Calculated properties

Calculations on Ga2 In2 Se1 Te3 (space group Fmm2) (at 4.5 GPa) with PBE+D4 yield an average volume per atom of 25 A^3/atom.

Calculations on La1 O8 Ta2 Y1 (space group P2) (+2% biaxial strain in the (010) plane) with GGA-PBEsol yield a first-shell Ta bond distance (max.) of 2.216 Å and a relative change in the (010) interplanar spacing of -1.993 %.

Calculations on Cu1 Fe1 Se2 (space group P-42m) (+3% biaxial strain in the (001) plane) with GGA-PBE yield a magnetic moment per atom of 0.0 μ_B/atom.

Calculations on N4 V1 Zn4 (space group P-43m) (at 10 GPa) with PET-OMat-S (machine-learned potential) yield an average volume per atom of 11 A^3/atom.

With PBE+D4, we obtain for B1 Ga1 P2 (space group R3m) (+2% biaxial strain in the (0001) plane) an average volume per atom of 16 A^3/atom.

Calculations on LaRhSi3 (space group I4mm) (+2.4% shear strain between [100] and [001]) with r²SCAN (remark: without LO-TO splitting) yield a top zone-centre optical mode of 363 cm^-1.

Measurements on unstrained SiO2 (P42/mnm) find an optical gap of 8.75 eV (single crystal, 290 K, optical absorption threshold). With HSE06@PBE, we obtain for high quartz (SiO₂) (+1.2% biaxial strain in the (10-10) plane) a calculated smallest direct gap of 7.632 eV.

With r²SCAN, we obtain for Ni1 O4 W1 (space group Cmmm) (no spin) (remark: doubtful: it includes the strain energy of another functional's geometry) an energy with respect to the ferromagnetically initialized state of 797.0 meV per Ni atom.

With GGA-PBEsol, we obtain for Ge2 S5 Sb1 Sc1 (space group P3m1) (remark: doubtful: it includes the strain energy of another functional's geometry) a ΔHf of -0.7 eV per atom.

With DFT-LDA, we obtain for Bi1 K2 O6 Ta1 (space group Fm-3m) (on the lattice of K2TaNbO6) a relative permittivity εr (electronic contribution, averaged over directions) of 5.082, a static refractive index n(0) averaged over directions of 2.254 and a signed birefringence (nε − nω) of 0.000.

Calculations on SrZnH2F2 (space group Cmmm) with PET-MAD-S 1.6+D3(BJ) (machine-learned potential) yield an average volume per atom of 14 A^3/atom.

In the lab, CdS (F-43m) shows a volume of 24.81 Å³/atom (diffraction). Calculations on zinc-blende CdS (space group F-43m) with DFT-LDA yield an average volume per atom of 24 A^3/atom.

With GGA-PBE, we obtain for a 2D form of Hf2 S6 Ti1 (+0.75% biaxial strain in its plane) a CBM depth below vacuum of 5.8 eV.

Calculations on Cd1 Ga4 Mg1 O8 (space group F-43m) (+2% biaxial strain in the (001) plane, other dimensions held) with PBE+D3 yield an effective mass of electrons of 0.23 m_0.

In the lab, BP (F-43m) shows a = 4.538 Å (zinc blende, single crystal, 100 K, single-crystal XRD) and a density of 2.89 g/cm³ (sphalerite, 300 K, pycnometry). Calculations on zinc-blende BP (space group F-43m) with GGA-PBEsol yield an a-axis lattice constant of 4.521 Å, a density of 3.003 g/cm3, a ⟨dNN⟩ of 1.958 Å, a d_min(P–first shell) of 1.958 Å and a first-shell P bond distance (max.) of 1.958 Å.

Calculations on Al3 As1 N1 P1 (space group P3m1) with GGA-PBEsol yield a ΔHf of -0.5 eV per atom.

Calculations on Ba2HgO3 (space group C2/c) with MACE-MPA-0 (machine-learned potential) (remark: without LO-TO splitting) yield a top zone-centre optical mode of 417 cm^-1.

Calculations on Co1 Cu1 Ti2 (space group P4/mmm) (+2% uniaxial strain along [100]) with revPBE yield a near-Fermi-level density of states (DOS, window half-width ≈ 0.2 eV) of 1.157 states/eV per atom and a Fermi-surface average of vF of 2.585 10⁵ m/s.

Calculations on Mo1 Re1 Te4 (space group P-6m2) with GGA-PBE yield a magnetic moment per atom of 0.1 μ_B/atom.

Measurements on Ag3 P1 S4 (Pmn21) find an optical gap of 2.43 eV (at room temperature, by diffuse reflectance). With GGA-PBE, we obtain for Ag3 P1 S4 (space group I-42m) a calculated band gap of 0.9 eV.

With GGA-PBE, we obtain for Li8 O1 Se3 (space group Pm-3m) (on the lattice of Li8S3O) a calculated band gap of 2.5 eV.

Calculations on P1 Se3 Ti1 (space group R-3) with r²SCAN yield a magnetic moment per atom of 0.2 μ_B/atom.

With PBE+U, we obtain for Mo4Cr2InO17 (space group P-3m1) a largest local magnetic moment (spin contribution) of 2.080 μ_B.

With HSE06@PBE, we obtain for PtPdF8 (space group C2) (+1% uniaxial strain along [100]) (remark: doubtful: the step to a band edge, which was taken from another method's bands, may not hold here) a calculated band gap of 2.2 eV.

With MS2, we obtain for Nb2 P3 Ta1 (space group Cm) (remark: doubtful: it includes the strain energy of another functional's geometry) a ΔHf of -1.0 eV per atom.

With CHGNet 0.3.0 (machine-learned potential), we obtain for Mo1 O12 W3 (space group Pmm2) (remark: without LO-TO splitting) a top zone-centre optical mode of 1023 cm^-1.

With r²SCAN, we obtain for N3 Nb1 Ta2 (space group R32) an arithmetic mean of the Voigt and Reuss shear moduli of 250.2 GPa, an E_Hill of 606.4 GPa, an elastic constant C11 of 657.5 GPa, an elastic constant C12 of 208.2 GPa, an elastic constant C13 of 146.3 GPa and an elastic constant C33 of 847.5 GPa.

In the lab, Ru (hexagonal, P63/mmc) at ambient pressure shows a band gap of 0 eV (a metal, no gap). With GGA-PBEsol, we obtain for Ru (at 5 GPa) a calculated band gap of 0.0 eV.

Calculations on Al6 As3 P1 Sb2 (space group P3m1) (at 6 GPa) with optB88-vdW (remark: doubtful) yield an effective mass of electrons of 0.18 m_0.

Calculations on S3 Te1 Zn4 (space group Cm) (-2% biaxial strain in the (001) plane) with r²SCAN yield an a-axis lattice constant of 14.31 Å, a b-axis length of 3.866 Å, a c-axis length of 6.850 Å, a density of 4.755 g/cm3, a ⟨dNN⟩ of 2.357 Å and a d_min(Zn–first shell) of 2.308 Å.

Calculations on Pb4 S2 Sn1 Te3 (space group C2/m) (-1% biaxial strain in the (001) plane) with DFT-LDA yield an average volume per atom of 29 A^3/atom.

Calculations on SnSi4Ge5 (space group I-4m2) (+2% uniaxial strain along [001], other dimensions held) with GFN1-xTB (tight binding) yield a calculated band gap of 0.3 eV.